Simulation summary

We ran HSE12 on Sc3Ru2Cu in P4/mmm (on the lattice of Ti3Ru2Cu) and found that its calculated energy band gap is 0.00 eV.
When NiCu2 in P-3m1 is calculated with PBEsol, the bulk resistivity × MFP, basal plane is 6.304 10⁻¹⁶ Ω m² and the ρ0 × λ (∥ c) is 9.626 10⁻¹⁶ Ω m².
When AlLaPt in P4/nmm is calculated with MACE-MPA-0 (machine-learned potential) (remark: without LO-TO splitting), the highest Γ-point phonon frequency is 271 cm^-1.
We ran PET-OMAD-S (machine-learned potential) on Ca2BaTe3 in P-3m1 and found that its compression modulus is 35 GPa.
We ran optPBE-vdW on CaSiTeO6 in P312 and found that its ΔEf is -2.28 eV per atom.
We ran PET-OMat-S (machine-learned potential) on La2YFe2RuSi6 in C2/m and found that its cell volume per atom is 18.1 Å3/atom.
When Mg4Bi2AsPO12 in Amm2 is calculated with M06-SX, the calculated energy band gap is 5.35 eV.
When Y2GeO5 in Cmc21 (+1% isotropic strain within the (001) plane) is calculated with r2SCAN, the strain-induced change in total energy is 1.997 meV per atom and the mean in-plane normal stress in the tension-positive convention is 2.345 GPa.
We ran WC on SnS2 in Pnnm (using the PbS2 cell parameters) and found that its calculated direct band gap is 0.468 eV. Experiment gives unstrained SnS2 (CdI2 type, P-3m1) a smallest direct gap of 2.88 eV (single crystal, forbidden direct transitions, optical absorption).
We ran r2SCAN on Ga4P3As in Pmm2 and found that its calculated energy band gap is 1.68 eV. As measured, GaP0.75As0.25 (alloy, F-43m) has a band gap of 2.12 eV (300 K, indirect, single-crystal epitaxial film, optical measurement).
When BaCaAg2Te2F2 in P4mm (pressurized to 1 GPa) is calculated with PET-OMat-S (machine-learned potential), the cell volume per atom is 23.1 Å3/atom.
When Ba2AgAuSb2 in Pc (under uniaxial strain of +1% in the [100] direction, other dimensions fixed) is calculated with r2SCAN (remark: without LO-TO splitting), the highest Γ-point phonon frequency is 155 cm^-1.
When Ge2SiC in Pmm2 (+3% biaxial strain in the (001) plane) is calculated with r2SCAN+D3(BJ)-ATM, the D(E) averaged from about 0.2 eV below to about 0.2 eV above EF is 0.194 states/eV per atom and the mean Fermi speed is 9.176 10⁵ m/s.
When LiCaSeCl in R3m is calculated with rSCAN (remark: doubtful: it includes the strain energy of another functional's geometry), the ΔEf is -1.92 eV per atom.
We ran G0W0+BSE on GaAl3N4 in Amm2 (+1% uniaxial strain along [100]) and found that its n(589 nm) with excitonic effects is 2.245.
When P2S3 in Pmn21 is calculated with HSE06+D3(BJ) (remark: without LO-TO splitting), the highest Γ-point phonon frequency is 533 cm^-1.
We ran PBEsol on LaAlSe2 in P21 and found that its Voigt–Reuss–Hill shear modulus is 38.25 GPa, its aggregate Young's modulus Y (VRH) is 92.76 GPa, its Voigt-Reuss-Hill Poisson ratio ν_VRH is 0.212, its polycrystalline longitudinal sound velocity is 4.308 km s⁻¹ and its transverse acoustic velocity vT in polycrystalline form is 2.603 km s⁻¹.
We ran mBEEF on ZrIrAgAl in F-43m and found that its D(E) averaged from about 0.2 eV below to about 0.2 eV above EF is 0.638 states/eV per atom and its mean Fermi speed is 3.964 10⁵ m/s.
We ran r2SCAN+D4 on Ga5PAs2Sb2 in Imm2 and found that its calculated energy band gap is 0.58 eV.
We ran r2SCAN+D4 on GaAs in P42/mnm (+1.2% isotropic strain within the (001) plane) and found that its cell volume per atom is 24.2 Å3/atom. Experimentally, unstrained GaAs (F-43m) has a volume of 22.59 Å³/atom (diffraction).
When NbPd2Pt in P4/mmm is calculated with MACE-MPA-0 (machine-learned potential), the compression modulus is 185 GPa.
When Na2O in P42/mnm is calculated with HISS, the cell volume per atom is 16.1 Å3/atom. Experimentally, Na2O (Fm-3m) has a volume of 14.25 Å³/atom (diffraction).
We ran SevenNet-l3i5 (machine-learned potential) on B4N2PAs in R3m (+1.6% [11-20] uniaxial strain) and found that its strain-induced change in total energy is 1.037 meV per atom and its σ_uniaxial (tensile > 0) is 2.354 GPa.
When Ga4PAsSb2 in Pmm2 (+1.5% uniaxial strain along [010]) is calculated with HSE06, the calculated energy band gap is 0.62 eV.
When CuGaSeTe in I212121 is calculated with HSE06, the calculated energy band gap is 1.23 eV. When CuGaSeTe (I-42d) is measured, the band gap is 1.4 eV (film, optical transmittance and reflectance).
When Pd2P in Fm-3m is calculated with OFR2, the ΔEf is -0.41 eV per atom.
When BeCdO2 in Pmn21 is calculated with PET-MAD-S 1.6 (machine-learned potential), the cell volume per atom is 10.2 Å3/atom.
When Bi2O2S in P-3m1 is calculated with PBEsol, the min. optical phonon freq. at Γ (imag. as negative) is 69.23 cm^-1, the average lattice thermal conductivity at 300 K is 2.244 W/m·K, the lattice contribution to the thermal conductivity normal to the c axis at 300 K is 2.198 W/m·K, the κL along the c axis at 300 K is 2.337 W/m·K and the mean κ_lat of the monoisotopic crystal at T = 300 K is 2.245 W/m·K.
We ran r2SCAN+SOC on Cd3ZnIn2 in P4/mmm and found that its cell volume per atom is 21.9 Å3/atom.
We ran r2SCAN on AlB7N8 in P3m1 (+1% isotropic strain within the (0001) plane) and found that its strain-induced change in total energy is 3.354 meV per atom and its mean in-plane normal stress in the tension-positive convention is 8.854 GPa.
When 1T-HfSe2 (-1.6% [1-100] uniaxial strain) is calculated with HSE06+D3, the calculated direct band gap is 2.064 eV, the strain-induced change in total energy is 2.518 meV per atom and the σ_uniaxial (tensile > 0) is -1.898 GPa. Measurements on unstrained HfSe2 (1T, P-3m1) find a smallest direct gap of 2.02 eV (reflectivity).
We ran r2SCAN+rVV10 on Ca2HgI4 in R-3m and found that its min. optical phonon freq. at Γ (imag. as negative) is 17.06 cm^-1.